Computed values

r²SCAN predicts that CoTi7Si8 (space group Pm, no. 6) has a density of states within about 0.4 eV of the Fermi energy of 0.533 states/eV per atom.
SevenNet-l3i5 (machine-learned potential) predicts that L12 ScGa3 (space group Pm-3m) has a compression modulus of 67 GPa.
PET-OMat-S (machine-learned potential) predicts that NiCo2Fe (space group C2/m, no. 12) (+1.5% strain applied along the [010] axis) has a total energy per atom referenced to zero strain of 1.454 meV per atom and a uniaxial normal stress (compression negative) of 2.697 GPa.
GGA-PBE predicts that Ni6CoMn (space group P4/mmm, no. 123) has a net magnetic moment μ of 1.14 μB per atom.
GGA-PBE gives Sn3Ge3N8 (space group R3) (remark: doubtful) an orientationally averaged effective hole mass (harmonic average) of 1.729 mₑ.
GGA-PBE predicts that a sheet of NbWTe4 has an E_vac − EF of 4.97 eV.
DFT-LDA predicts that KLaInTaO6 (space group P4mm) has a computed minimum vertical band gap of 2.312 eV.
MACE-MPA-0 (machine-learned potential) gives Zr3CN2 (space group Immm, no. 71) (shear strain of +1.2% between the [001] and [010] directions) a total energy per atom referenced to zero strain of 0.842 meV per atom and a stress in shear of 1.800 GPa.
DFT-LDA predicts that ordered TiSe0.5S0.5 (space group Imm2, no. 44) ((100) plane strained biaxially by -1.5%) has a cell volume per atom of 14.8 Å^3/atom.
PET-OMat-S (machine-learned potential) gives Al2CuAg2 (space group R3m, no. 160) (remark: without LO-TO splitting) a highest phonon wavenumber at q = 0 (without LO–TO splitting) of 347 cm^-1.
SevenNet-0 (machine-learned potential) gives Fe2Co3Pd3 (space group R-3m) a compression modulus of 189 GPa.
GGA-PBEsol gives elemental sodium (space group P6_3/mmc, no. 194) a density of states within about 0.2 eV of the Fermi energy of 0.465 states/eV per atom, a Voigt–Reuss–Hill shear modulus of 2.98 GPa, a Hill-averaged Young's modulus of 7.94 GPa, an elastic constant C11 of 12.92 GPa, an elastic constant C12 of 7.89 GPa and an elastic constant C13 of 3.26 GPa. Experiment gives Na (bcc, Im-3m) a shear modulus of 2.53 GPa (298 K) and a Young's modulus of 6.8 GPa (298 K).
GGA-PBE predicts that rock salt lead monosulfide (ε = +3% along [110], all other strain components zero) has a computed VBM–CBM gap of 0.27 eV. When unstrained PbS (Fm-3m) is measured, the band gap is 0.41 eV (direct).
GGA-PBE gives Ca3P2As4I4 (space group P3m1, no. 156) a ΔEf of -0.28 eV/atom.
r²SCAN gives ordered Si1.5Ge0.5C (space group Imm2, no. 44) (-3% (001) biaxial strain, out-of-plane dimension fixed) (remark: doubtful) a total energy per atom referenced to zero strain of 28.53 meV per atom.
GGA-PBEsol gives ordered Hf0.5Ti0.5O2 (space group Pc, no. 7) (remark: doubtful) a me* of 2.87 mₑ.
r²SCAN predicts that PbSnSe2 (space group R-3m, no. 166) has a ΔEf of -0.54 eV/atom.
MACE-MPA-0+D3(BJ) (machine-learned potential) predicts that diopside (calcium magnesium disilicate) ((001) plane strained biaxially by +1%) has a total energy per atom referenced to zero strain of 1.672 meV per atom and an average of the two in-plane principal stresses (tension taken as positive) of 2.317 GPa.
r²SCAN predicts that Ru3LaSi2 (space group P6/mmm, no. 191) (remark: doubtful: it relaxed to a cell whose proportions differ from the given one's by over 8%) has a density of states within about 0.2 eV of the Fermi energy of 0.311 states/eV per atom.
r²SCAN predicts that ordered Ga0.5Al0.5P (space group R3m, no. 160) (cell parameters taken from GaAlAs2) has a lowest optical phonon frequency at Γ (imaginary shown as negative) of 105.4 cm^-1.
HSEsol gives a sheet of CrCl3 (on the lattice of CrBr3) an ionization potential of 8.74 eV.
SevenNet-0 (machine-learned potential) predicts that NiRuGe2 (space group P4/mmm, no. 123) has a cell volume per atom of 13.9 Å^3/atom.
Tersoff (force field) gives GeSi5 (space group C2/m, no. 12) (-3% strain applied along the [010] axis) a cell volume per atom of 20.1 Å^3/atom.
r²SCAN predicts that cubic SrTiO3 (space group Pm-3m) (+2.4% uniaxial strain along [110]) has a me* of 0.60 mₑ. In the lab, SrTiO3 (Pm-3m) shows an electron mass of 1.5 mₑ (a cyclotron mass, at a low temperature, by quantum oscillations, on electron-doped single crystals).